DFT-HSE06 predicts that Al2B4As5P (space group Cm) has a D_calc of 4.321 g/cc, an average nearest-neighbour interatomic distance of 2.103 angstrom, a unit-cell edge length a of 18.88 angstrom, a unit cell dimension b of 3.534 angstrom, a lattice parameter c of 6.123 angstrom and an angle β between the conventional lattice vectors a and c of 108.9 degrees.
DFT-r2SCAN predicts that tetragonal YVIr₂Al (space group I-4m2) has a D_calc of 10.28 g/cc, an average nearest-neighbour interatomic distance of 2.616 angstrom, a unit-cell edge length a of 4.043 angstrom, a lattice parameter c of 10.89 angstrom and an average distance from the V site to its 8 nearest neighbors of 2.673 angstrom.
DFT-PBEsol predicts that triclinic CdAgScTe₃ (space group P1) has a D_calc of 5.401 g/cc, an average nearest-neighbour interatomic distance of 2.757 angstrom and a mean bond length at the Cd site for 4-fold coordination of 2.817 angstrom.
DFT-r2SCAN predicts that TiF4 (space group Fdd2) has a D_calc of 3.254 g/cc, an average nearest-neighbour interatomic distance of 1.820 angstrom, a unit-cell edge length a of 9.270 angstrom, a unit cell dimension b of 9.339 angstrom, a lattice parameter c of 5.842 angstrom and an average distance from the Ti site to its 6 nearest neighbors of 1.901 angstrom. Experiment gives TiF4 (Pnma) a density of 2.798 g/cm³ (293.7 K).
DFT-PBEsol predicts that monoclinic Ca₂HfZrP₄ (space group P2/m) has a D_calc of 4.843 g/cc, an average nearest-neighbour interatomic distance of 2.680 angstrom, a unit-cell edge length a of 6.570 angstrom, a unit cell dimension b of 3.788 angstrom, a lattice parameter c of 6.883 angstrom and an angle β between the conventional lattice vectors a and c of 108.5 degrees.
DFT-r2SCAN gives tetragonal NiPdZn₂As₂ (space group P-4m2) a D_calc of 7.678 g/cc, an average nearest-neighbour interatomic distance of 2.448 angstrom, a mean bond length at the Ni site for 8-fold coordination of 2.428 angstrom and a mean bond length at the Pd site for 8-fold coordination of 2.584 angstrom.
DFT-r2SCAN predicts that tetragonal ordered In₀.₆Ga₀.₄Sb (space group I-4m2) has a D_calc of 5.563 g/cc, an average nearest-neighbour interatomic distance of 2.743 angstrom, a unit-cell edge length a of 4.515 angstrom, a lattice parameter c of 32.00 angstrom and an average distance from the Sb site to its 4 nearest neighbors of 2.768 angstrom.
DFT-r2SCAN predicts that Al4Se3O2 (space group C2/m) has a D_calc of 4.257 g/cc, an average nearest-neighbour interatomic distance of 2.083 angstrom, a unit-cell edge length a of 11.98 angstrom, a unit cell dimension b of 3.482 angstrom, a lattice parameter c of 8.690 angstrom and an angle β between the conventional lattice vectors a and c of 125.8 degrees.
DFT-r2SCAN predicts that hexagonal Ta₆As₅P (space group P-62m) has a D_calc of 12.07 g/cc, an average nearest-neighbour interatomic distance of 2.582 angstrom, a unit-cell edge length a of 5.881 angstrom, a lattice parameter c of 6.849 angstrom and an average distance from the Ta site to its 6 nearest neighbors of 2.603 angstrom.
DFT-HSE06 predicts that Ba2Ta2O7 (space group Imma) has a D_calc of 7.660 g/cc, an average nearest-neighbour interatomic distance of 2.078 angstrom, a unit-cell edge length a of 7.631 angstrom, a unit cell dimension b of 10.68 angstrom, a lattice parameter c of 7.965 angstrom and an average distance from the Ta site to its 6 nearest neighbors of 2.000 angstrom.
DFT-r2SCAN predicts that orthorhombic ordered Hf₁.₇₅Ti₀.₂₅N (space group Imm2) has a D_calc of 12.48 g/cc, an average nearest-neighbour interatomic distance of 2.186 angstrom, a unit-cell edge length a of 6.447 angstrom, a unit cell dimension b of 7.533 angstrom, a lattice parameter c of 7.413 angstrom and a mean bond length at the Ti site for 3-fold coordination of 2.142 angstrom.
DFT-r2SCAN gives rhombohedral Y₂ScAlO₆ (space group R-3) a D_calc of 5.075 g/cc, an average nearest-neighbour interatomic distance of 1.986 angstrom, a unit-cell edge length a of 5.476 angstrom, a lattice parameter c of 13.07 angstrom and an average distance from the Y site to its 3 nearest neighbors of 2.227 angstrom.
DFT-r2SCAN predicts that tetragonal Zr₂Al (space group I4/mcm) has a D_calc of 5.515 g/cc, an average nearest-neighbour interatomic distance of 2.852 angstrom, a unit-cell edge length a of 6.818 angstrom, a lattice parameter c of 5.426 angstrom and an average distance from the Al site to its 10 nearest neighbors of 2.882 angstrom. In experiments on it, a = 6.854, c = 5.501 Å (powder, X-ray diffraction). In experiments on Zr2Al (phase not stated), the density is 5.654 g/cm³ (X-ray density).
DFT-r2SCAN predicts that cubic SrPdTe (space group F-43m) has a D_calc of 6.537 g/cc, an average nearest-neighbour interatomic distance of 2.983 angstrom, a unit-cell edge length a of 6.888 angstrom and an average distance from the Sr site to its 4 nearest neighbors of 2.983 angstrom.
DFT-r2SCAN predicts that MgGeSe2 (space group R-3m) has a D_calc of 4.879 g/cc, an average nearest-neighbour interatomic distance of 2.771 angstrom, a unit-cell edge length a of 3.947 angstrom, a lattice parameter c of 19.29 angstrom and an average distance from the Se site to its 6 nearest neighbors of 2.789 angstrom.
DFT-r2SCAN gives tetragonal ZrNb₃N₄ (space group I4/mmm) a D_calc of 8.005 g/cc, an average nearest-neighbour interatomic distance of 2.220 angstrom, a unit-cell edge length a of 4.456 angstrom, a lattice parameter c of 8.899 angstrom and an average distance from the Nb site to its 6 nearest neighbors of 2.225 angstrom.
DFT-r2SCAN gives tetragonal PtNiCu₂ (space group I-4m2) a D_calc of 12.91 g/cc, an average nearest-neighbour interatomic distance of 2.576 angstrom, a unit-cell edge length a of 3.693 angstrom, a lattice parameter c of 7.186 angstrom and a shortest Pt nearest-neighbor distance of 2.576 angstrom.
DFT-r2SCAN predicts that hexagonal Ti₆AgTe₂ (space group P-62m) has a D_calc of 6.530 g/cc, an average nearest-neighbour interatomic distance of 2.708 angstrom, a unit-cell edge length a of 7.217 angstrom, a lattice parameter c of 3.666 angstrom and an average distance from the Ag site to its 6 nearest neighbors of 2.581 angstrom.
DFT-r2SCAN gives Mn2As7P (space group P1) a D_calc of 6.285 g/cc, an average nearest-neighbour interatomic distance of 2.347 angstrom, a unit-cell edge length a of 5.469 angstrom, a unit cell dimension b of 6.200 angstrom, a lattice parameter c of 6.207 angstrom and a mean bond length at the P site for 4-fold coordination of 2.349 angstrom.
DFT-r2SCAN gives rhombohedral NbWCuAl₃ (space group R3m) a D_calc of 8.090 g/cc, an average nearest-neighbour interatomic distance of 2.571 angstrom, a unit-cell edge length a of 5.065 angstrom, a lattice parameter c of 11.68 angstrom and an average distance from the W site to its 16 nearest neighbors of 2.944 angstrom.
DFT-r2SCAN predicts that CaAuN (space group P42/mmc) has a D_calc of 7.895 g/cc, an average nearest-neighbour interatomic distance of 2.190 angstrom, a unit-cell edge length a of 3.973 angstrom, a lattice parameter c of 6.691 angstrom and an average distance from the Au site to its 2 nearest neighbors of 1.986 angstrom.
DFT-r2SCAN predicts that trigonal ordered Sn₀.₂₅Ge₁.₇₅C (space group P3m1) has a D_calc of 5.857 g/cc, an average nearest-neighbour interatomic distance of 2.089 angstrom, a unit-cell edge length a of 3.523 angstrom, a lattice parameter c of 17.81 angstrom and an average distance from the C site to its 4 nearest neighbors of 2.111 angstrom.
DFT-r2SCAN predicts that tetragonal BaZnGa₃ (space group I4mm) has a D_calc of 6.189 g/cc, an average nearest-neighbour interatomic distance of 2.795 angstrom, a unit-cell edge length a of 4.483 angstrom, a lattice parameter c of 11.00 angstrom and an average distance from the Ga site to its first coordination shell of 2.664 angstrom.
DFT-r2SCAN predicts that tetragonal IrAl (space group P4/mmm) has a D_calc of 13.55 g/cc, an average nearest-neighbour interatomic distance of 2.593 angstrom, a unit-cell edge length a of 2.996 angstrom, a lattice parameter c of 2.991 angstrom and an average distance from the Ir site to its 4 nearest neighbors of 2.593 angstrom. Experimentally, IrAl (Pm-3m) has a density of 13.709 g/cm³ (X-ray).